Simulation summary

According to r2SCAN meta-GGA, wurtzite GaN (P63mc) (+1% biaxial strain in the (11-20) plane) has a V/N of 11.5 Å³ per atom. In the lab, unstrained GaN (P63mc) shows a volume of 11.52 Å³/atom (diffraction).

According to HSE06 hybrid DFT, Nb3Mo2Co (P4/mmm) has a V/N of 15.7 Å³ per atom.